Formula, Symmetry, System, Theory, Result, experimental value
Mo, Im-3m, -0.5% uniaxial strain along [110], LDA, "density of states within about 0.2 eV of the Fermi level 0.625 states/eV per atom; mean Fermi velocity 8.148 10⁵ m/s; Drude plasma energy (mean over directions) 9.103 eV; resistivity times mean free path, ρλ (mean over directions) 5.638 10⁻¹⁶ Ω m²; energy relative to the unstrained cell 0.429 meV/atom; uniaxial stress, positive in tension -1.583 GPa", "Mo (Im-3m): product of resistivity and mean free path 6.2 10⁻¹⁶ Ω m² (film, 295 K, by Fuchs' model, Fuchs-Sondheimer fit of resistivity against thickness); unstrained Mo (Im-3m): plasma energy 5.78 eV (from infrared Drude fit, optical)"
Cu2GeSeTe2, "Cmc21, no. 36", -, PBEsol, bulk modulus 61 GPa, -